DFT results

When PtSn4-type IrSn4 is calculated with LAK (remark: doubtful: it includes the strain energy of another functional's geometry), the energy of formation is -0.01 eV per atom.
When PbSiP2 (R3m) (-0.8% biaxial strain in the (0001) plane) is calculated with HSE06 hybrid DFT, the calculated smallest direct gap is 1.748 eV.
When Hf2ZrSiO8 (I-4m2, no. 119) is calculated with DFT (PBEsol), the volume is 11.9 Å³ per atom.
We ran PBE+D3(BJ) on NbSnS3Se (P3m1, no. 156) and found that its density of states within about 0.2 eV of the Fermi level is 0.427 states/eV per atom.
When w-AlN (biaxial ε∥ = +2.4%, (0001) plane) is calculated with DFT (PBEsol), the static permittivity is 9.2. As measured, unstrained AlN (wurtzite, P63mc) has a static permittivity of 9.14.
We ran DFT (PBE) on Ge2Sn (P3m1, no. 156) ((0001) biaxial strain, ε∥ = -2.25%, ε⊥ = 0) and found that its mean distance to the nearest neighbour is 2.565 Å, its shortest distance from Ge to its first shell of neighbours is 2.503 Å and its longest distance from Ge to its first shell of neighbours is 2.677 Å.
We ran MACE-MPA-0 (machine-learned potential) on ZnAl2P2I2 (C2, no. 5) and found that its volume is 29.6 Å³ per atom.
When calcite CaCO3 (R-3c) is calculated with DFT-LDA, the volume is 11.8 Å³ per atom. Experimentally, CaCO3 (R-3c) has a volume of 12.22 Å³/atom (diffraction).
We ran PBE+D3(BJ) on SbB7P8 (Pmm2, no. 25) and found that its density of states within about 0.4 eV of the Fermi level is 0.226 states/eV per atom.
When RuNi3Ge4 (Pm, no. 6) (+2.4% [001] uniaxial strain) is calculated with DFT (PBEsol), the volume is 13.6 Å³ per atom.
We ran DFT (PBEsol) on CoTi (Pm-3m, no. 221) and found that its density is 7.006 g/cm³, its mean distance to the nearest neighbour is 2.543 Å, its lattice constant a is 2.936 Å and its mean distance from the Ti site to its 8 nearest neighbours is 2.543 Å. Experimentally, CoTi (Pm-3m) has a = 2.992 Å (X-ray diffraction).
We ran DFT (PBEsol) on ordered Mg0.5Zn0.5O (P3m1, no. 156) (biaxial ε∥ = +2%, (10-10) plane) (remark: doubtful) and found that its hole mass (harmonic mean over directions) is 0.731 m_e.
When Ba3Ti2SnO9 (P4/mmm, no. 123) is calculated with DFT (PBEsol), the mean electron mass is 0.62 electron masses.
We ran DFT (PBE) on Mo6IrPt (Pm-3, no. 200) and found that its volume is 15.6 Å³ per atom.
We ran DFT (PBEsol) on Ba2ZrHfO6 (P4/mmm, no. 123) (in the unit cell of Ba2ZrTiO6) and found that its mean distance to the nearest neighbour is 2.201 Å and its mean distance from the Hf site to its 6 nearest neighbours is 2.032 Å.
We ran DFT-LDA on Mo2V2S7Se (Pm, no. 6) (uniaxial ε_[001] = -3%, ε⊥ = 0) and found that its density of states within about 0.4 eV of the Fermi level is 0.405 states/eV per atom, its largest spin moment on one atom is 0.000 μB and its spin polarisation near the Fermi level is -15.29 %.
When AgCu2Ga (P4/mmm, no. 123) (biaxial ε∥ = +2%, (001) plane) is calculated with r2SCAN meta-GGA, the strain normal to the (001) plane is -3.372 %.
When In2AsBr (P-6m2) is calculated with rev-vdW-DF2, the calculated smallest direct gap is 0.250 eV.
When Ni2Cu3 (C2/m, no. 12) (-3% [100] uniaxial strain) is calculated with r2SCAN meta-GGA, the longest distance from Ni to its first shell of neighbours is 2.535 Å and the mean transverse strain is 0.876 %.
When CuAu-ordered Ga2AsSb (P-4m2) is calculated with DFT-LDA, the volume is 24.9 Å³ per atom.
When K2O6IBr (Cm, no. 8) is calculated with MACE-MPA-0 (machine-learned potential), the bulk modulus is 17 GPa.
When ZnAl2GeO6 (P-6m2) is calculated with LDA+SOC, the calculated band gap is 0.00 eV.
We ran PBE+U on NaCrV2O7 (P2/c, no. 13) and found that its net moment is 0.27 μB per atom.
We ran DFT-LDA on PbTiO3 (Pm-3m) (on the lattice of PbHfO3) and found that its calculated smallest direct gap is 1.650 eV.